Calculated properties

PBE+D3(BJ) run on Sn2SSe3 (#12) (remark: doubtful) finished: electron effective mass = 0.28 m_e
PBE run on CdZnTe2 (P3m1), -0.75% biaxial strain in the (0001) plane finished: electron effective mass = 0.07 m_e
LDA run on Sc2Ge2Te5 (#164) finished: electron effective mass = 0.51 m_e
PBE run on GaNbO4 (Pmc21) (remark: doubtful) finished: electron effective mass = 2.33 m_e
r2SCAN run on HfZrTiO6 (hafnium zirconium titanium oxide) (#44) (remark: doubtful) finished: electron effective mass = 1.89 m_e
PBEsol run on CaMg3H8 (calcium magnesium hydride) (#71), at 6 GPa finished: electron effective mass = 0.53 m_e
RPBE run on GaInSTe (#31), +1.5% [100] uniaxial strain finished: electron effective mass = 0.25 m_e
PBE+D3(BJ) run on In2SeS (P63mc) finished: electron effective mass = 0.11 m_e
SCAN run on sinoite (Si2N2O), under uniaxial strain of +2% in the [100] direction, other dimensions fixed finished: electron effective mass = 0.45 m_e
SCAN run on K2SnAs2 (potassium tin arsenide) (#72) finished: electron effective mass = 0.18 m_e
r2SCAN run on B2AlSb3 (#44) finished: electron effective mass = 0.30 m_e
mBJ run on YScAl2O6 (yttrium scandium aluminum oxide) (#164) (remark: doubtful) finished: electron effective mass = 2.28 m_e
LDA run on Pb2Nb2O7 (lead niobium oxide) (#227), -2.4% (001) biaxial strain finished: electron effective mass = 0.90 m_e
rSCAN run on PbCdSe2 (lead cadmium selenide) (#156) finished: electron effective mass = 0.37 m_e
PBEsol run on AlGa2N3 (aluminum gallium nitride) (#9), -0.5% [100] uniaxial strain finished: electron effective mass = 0.22 m_e
PW91 run on Li2SnF6 (lithium tin fluoride) (#162), -0.5% [11-20] uniaxial strain finished: electron effective mass = 0.83 m_e
r2SCAN run on GeHf2O6 (#21) finished: electron effective mass = 0.60 m_e
SCAN run on Ru4GeSi3 (#146) (remark: doubtful: the gap is so narrow that the bands may be inverted) finished: electron effective mass = 1.15 m_e
PBEsol+D3(BJ) run on GaInSSe, 2D sheet, uniaxial Δa/a0 = +2%, with a the shortest lattice vector finished: electron effective mass = 0.20 m_e
rev-vdW-DF2 run on Ti2SSe3, 2D sheet, in the Sn2SSe3 lattice (remark: doubtful) finished: electron effective mass = 1.15 m_e
PBEsol run on CdZnSn2O6 (R3), +2.25% uniaxial strain along [0001], other dimensions held finished: electron effective mass = 0.17 m_e
PBEsol run on LuYAl2O6 (lutetium yttrium aluminum oxide) (#123) finished: electron effective mass = 0.44 m_e
AM05 run on Ge3Si3N8 (#5) finished: electron effective mass = 0.39 m_e
LDA run on ScSbO4 (Cmmm) finished: electron effective mass = 0.32 m_e
rev-vdW-DF2 run on AlB2N3 (#8), +2.4% (001) biaxial strain finished: electron effective mass = 2.14 m_e
PBE+D3 run on Mg5ZnO6 (magnesium zinc oxide) (#12), -1.2% (001) biaxial strain finished: electron effective mass = 0.33 m_e
rVV10 run on Mo3WSe2Te6 (#44), +0.75% shear deformation between [001] and [100] (remark: doubtful) finished: electron effective mass = 0.79 m_e
PBE run on antiferrodistortive TiSrO3 finished: electron effective mass = 0.62 m_e [measured: electron mass = 1.5 m_e (single crystal, quantum oscillations)]
optB88-vdW run on MgVAsO6 (Cm), at 3 GPa finished: electron effective mass = 1.25 m_e
rev-vdW-DF2 run on orthorhombic GeS (#62), -1.5% (100) biaxial strain finished: electron effective mass = 0.24 m_e
r2SCAN run on In2GaAlS6 (indium gallium aluminum sulfide) (#146) finished: electron effective mass = 0.14 m_e
PBE+D3(BJ) run on WMoO4 (tungsten molybdenum oxide) (#8), at 1.5 GPa (remark: doubtful) finished: electron effective mass = 0.64 m_e